Simulation summary

Calculations on SrPbNb<sub>2</sub>O<sub>8</sub> in C2/m with LDA yield a mean electron mass of 2.85 m_e.

Calculations on Li<sub>2</sub>CdIn in F-43m with PBEsol yield a phonon-limited resistivity at 300 K of 7.9 μΩ cm.

Calculations on RbO<sub>2</sub>Cl in C2/c with PBEsol yield a mean distance from the Rb site to its 6 nearest neighbours of 2.906 Å.

Calculations on Hf<sub>2</sub>Nb<sub>2</sub>CN<sub>3</sub> in P4/mmm with r²SCAN-L yield an energy of formation of -1.37 eV/atom.

Calculations on ordered Cd<sub>0.5</sub>Zn<sub>0.5</sub>Sn<sub>0.5</sub>Ge<sub>0.5</sub>Se<sub>2</sub> in Pm with LDA (remark: doubtful) yield a mean electronic relative permittivity of 11.47 and a long-wavelength refractive index (mean over directions) of 3.387.

With HSE06, we obtain for TaPtAl in F-43m (-2.4% uniaxial strain along [110]) a computed smallest direct gap of 0.855 eV.

With HSE06, we obtain for Sr<sub>4</sub>NBiO in I4mm a computed band gap of 0.90 eV.

With PET-OMat-S (machine-learned potential), we obtain for Ti<sub>2</sub>N in R-3m (at 8 GPa) a volume of 12.0 Å³/atom. In experiments on Ti2N (I41/amd) at ambient pressure, the volume is 12.58 Å³/atom (diffraction).

Calculations on Ta2CuRuNi2Ga2 in C222 with PET-OMat-S (machine-learned potential) yield a lowest optical phonon at the zone centre (negative if imaginary) of 35.84 cm⁻¹.

Calculations on Sr<sub>3</sub>P<sub>2</sub> in P-3m1 with PBEsol yield a lowest optical phonon at the zone centre (negative if imaginary) of 106.4 cm⁻¹.

With r2SCAN, we obtain for K<sub>3</sub>P in P6<sub>3</sub>/mmc (+1.2% biaxial strain in the (0001) plane) a volume of 35.7 Å³/atom.

Calculations on MnCo<sub>5</sub>P in P4/mmm with PET-OMat-S (machine-learned potential) yield a lowest optical phonon at the zone centre (negative if imaginary) of 174.7 cm⁻¹.

Calculations on Ta<sub>3</sub>NbVN<sub>5</sub> in P3m1 with MACE-MPA-0 (machine-learned potential) yield a shear modulus (Hill average) of 119.4 GPa, a Young's modulus (Hill average) of 319.8 GPa, an elastic constant C11 of 577.9 GPa, an elastic constant C12 of 231.7 GPa, an elastic constant C13 of 175.2 GPa and an elastic constant C33 of 659.8 GPa.

With TASK, we obtain for SnZrSiGeO<sub>7</sub> in P1 (remark: doubtful) a hole mass (harmonic mean over directions) of 2.215 m_e.

With PBEsol, we obtain for ordered Ba<sub>0.5</sub>Sr<sub>0.5</sub>TaNO<sub>2</sub> in I4mm (remark: doubtful) a static permittivity of 48.7.

Calculations on Na2Ga2S2TeSe in Pm (on the lattice of In2Ga2S2TeSe) with PBEsol0 yield a computed band gap of 2.41 eV.

Calculations on ordered Hf<sub>0.5</sub>Zr<sub>0.5</sub>Ta<sub>2</sub> in F-43m with PET-OMat-S (machine-learned potential) yield an energy of formation of 0.07 eV/atom.

Calculations on CuNi<sub>2</sub>Al<sub>3</sub> in P4/mmm with PBEsol (remark: without LO-TO splitting) yield a top optical phonon of 363 cm-1.

With PBEsol, we obtain for KLi<sub>2</sub>Sb in Fm-3m a static permittivity of 16.8.

Calculations on CoTeI in Pmmn (at 3 GPa) with r2SCAN yield a density of states within about 0.2 eV of the Fermi level of 0.384 states/eV per atom.

With r2SCAN, we obtain for CdZn2Te3 in Cc an energy of formation of -0.56 eV/atom.

Calculations on LaBiO2Se in P21/m (+1.5% uniaxial strain along [001]) with r2SCAN (remark: without LO-TO splitting) yield a top optical phonon of 426 cm-1.

Calculations on TaHfSi in Fmmm with r²SCAN+SOC yield a volume of 17.0 Å³/atom.

With r²SCAN+D3(BJ), we obtain for orthorhombic CuGeO<sub>3</sub> (+1% biaxial strain in the (001) plane, other dimensions held) (remark: not the ground state) a mean distance to the nearest neighbour of 1.791 Å, a shortest distance from Cu to its first shell of neighbours of 1.939 Å and a longest distance from Cu to its first shell of neighbours of 1.939 Å.

With HSE06, we obtain for MgIn<sub>2</sub>PbCl<sub>6</sub> in R3 (remark: without LO-TO splitting) a top optical phonon of 259 cm-1.

Calculations on HgGa<sub>4</sub>P<sub>4</sub>Se in R3m with PET-MAD-S 1.6 (machine-learned potential) yield a shear modulus (Hill average) of 40.32 GPa, a Young's modulus (Hill average) of 101.8 GPa, an elastic constant C11 of 129.0 GPa, an elastic constant C12 of 41.60 GPa, an elastic constant C13 of 35.89 GPa and an elastic constant C33 of 161.2 GPa.

With r2SCAN, we obtain for Al<sub>6</sub>As<sub>5</sub>Sb in P-4m2 an energy of formation of -0.55 eV/atom.

Calculations on PbCdSe<sub>2</sub> in Pmc2<sub>1</sub> with HSE06 yield a mean electron mass of 0.48 m_e.

Calculations on Ta<sub>3</sub>Ti<sub>3</sub>N<sub>4</sub> in P4mm with v2-sregTM yield a density of states within about 0.2 eV of the Fermi level of 0.481 states/eV per atom.

Calculations on ordered RhBiSe<sub>0.25</sub>S<sub>0.75</sub> in R3 with PBEsol yield a longitudinal speed of sound in a polycrystal of 4.578 km/s, a transverse speed of sound in a polycrystal of 2.510 km/s and an elastic Debye temperature of 309.6 K.

Calculations on Ga<sub>3</sub>AlNP<sub>3</sub> in Pmm2 with LDA yield a hole mass (harmonic mean over directions) of 0.255 m_e.

With r²SCAN+D3(BJ), we obtain for CsHO in Cmc2<sub>1</sub> (+1.5% biaxial strain in the (001) plane) a static permittivity of 11.4.